Calculated properties

r2SCAN gives Ba5P2O2(101) (space group Ima2) a surface formation energy of 0.6 J m-2.
r2SCAN+rVV10 predicts that Y2SnTe (space group P4/mmm) has an E_f of -1.3 eV atom⁻¹.
r2SCANh gives BaCuS3 (space group P21/c) an E_f of -1.0 eV atom⁻¹.
r2SCAN gives Li3Mg5PbBi3(02-21) (space group R3m) a surface formation energy of 0.4 J m-2.
r2SCAN predicts that LiMgRhGa (space group F-43m) has an E_f of -0.5 eV atom⁻¹.
r2SCAN+U predicts that Li4Ni3MnFe2W2O16 (space group Cm) has a mean atomic volume of 10 Å³ per atom.
the study of a defect in DD-RSH-CAM (with r2SCAN's lattice and size correction) predicts that Zn_{i} in GaAs (gallium monoarsenide) has a donor ionisation energy E_C − E_D calculated with DD-RSH-CAM of 0.12 eV and a depth of the deepest CTL from the closest band edge (DD-RSH-CAM functional) of 0.43 eV.
r2SCAN predicts that Ni2Ir(001) (space group Immm) has an electron work function of 4.6 eV.
r2SCAN+rVV10 gives Sr2P2Se6 (space group P21/c) a mean atomic volume of 27 Å³ per atom. When it is measured, the volume is 26.68 Å³/atom (diffraction).
r2SCAN+rVV10 gives Sc2ON(10-14) (space group R-3m) an electron work function of 2.0 eV.
G0W0 from r2SCAN (with r2SCAN's spin-orbit coupling added) predicts that BiMg2O2(AsO4) (space group Cmcm) has a minimum vertical band gap from one-shot GW with spin-orbit coupling of 5.41 eV and a theoretical minimum direct gap minus fundamental gap from G0W0 with spin-orbit coupling of 0.00 eV.
r2SCAN gives Hf3Re2Ag (space group P4/mmm) a G of 66 GPa and a Young's modulus of 175 GPa.
r2SCAN predicts that Pb5Hf3Ti2O15 (space group Cm) has an E_f of -2.7 eV atom⁻¹.
r2SCAN+rVV10 predicts that Zr4C3N (space group R-3m) has a mean atomic volume of 13 Å³ per atom.
r2SCAN predicts that La2IrGe2(001) (space group C2/m) has an electron work function of 3.0 eV.
r2SCAN predicts that Cu4Al3 (space group Pm) has an E_f of -0.2 eV atom⁻¹.
HSE06 gives BaSrZnS3 (space group Pnma) a theoretical band gap of 3.1 eV.
r2SCAN gives Y2CoGe4 (space group Amm2) a bulk elastic modulus of 92 GPa.
r2SCAN+rVV10 predicts that Bi23AuTe24Se24(010) (space group Cm) has an electron work function of 4.6 eV.
r2SCAN predicts that Ti4N3 (space group Pm-3m) has a net magnetization of 0.2 μB per atom.
r2SCAN+rVV10 gives La2ZnAs4 (space group I-4m2) a net magnetization of 0.0 μB per atom.
a search for surface states (r2SCAN) predicts that double perovskite barium magnesium tungstate (space group Fm-3m) (remark: may differ on a face or cut of like energy) has a theoretical band gap narrowing due to unoccupied surface states of 0.00 eV, a theoretical intrusion of filled surface bands into the bulk gap of 0.45 eV and a theoretical total extent of surface states into the band gap of 0.45 eV.
r2SCAN predicts that MgZnSnO4 (space group P4122) has an area-weighted mean surface energy from the Wulff construction of 1.48 J m-2, a Wulff area fraction of the main facet family of 47 %, a flatness of the equilibrium crystal shape of 1.02, an elongation of the equilibrium crystal habit of 1 and a formation energy of a 5 nm nanoparticle of -1.999 eV atom⁻¹.
r2SCAN+rVV10 predicts that In3Se2 (space group R-3m) has a net magnetization of 0.0 μB per atom.
HSE06 gives Hf2TiO6 (space group P42/mnm) a net magnetization of 0.0 μB per atom.
HSE06 gives ordered Sc0.25Al0.75N (space group Amm2) a theoretical band gap of 4.1 eV.
LDA gives BaZrN2 (space group P4/nmm) (elements: metals) a lowest E_f (antisite pair) of 2.64 eV.
r2SCAN gives W5Mo4(332) (space group I4/mmm) (slab: large) a meta-GGA (r2SCAN) adsorption energy for *F of -2.19 eV.
r2SCAN gives Ag2GaAlTe4 (space group I-4) an E_f of -0.4 eV atom⁻¹.
PBEsol gives KHo2CuSe4 (space group Cmcm) a PBEsol energy gap between non-f states at the valency found in the Hubbard-I limit of 0.7 eV.
r2SCAN predicts that ScFeCo2 (space group Fm-3m) has an E_f of -0.2 eV atom⁻¹.
r2SCAN+U predicts that NiO (nickelous oxide) (space group Fm-3m) has an effective hole mass m_h* along the direction of largest mass of 1.10 m0, a splitting between the top two valence bands at the VBM of 0.00 eV, a smallest energy separation to the next band among states near the valence band maximum of 0.00 eV and a magnitude of the exchange splitting of the valence band edge of 0.00 eV. In experiments on it, the hole mass is 6 m_e (rocksalt).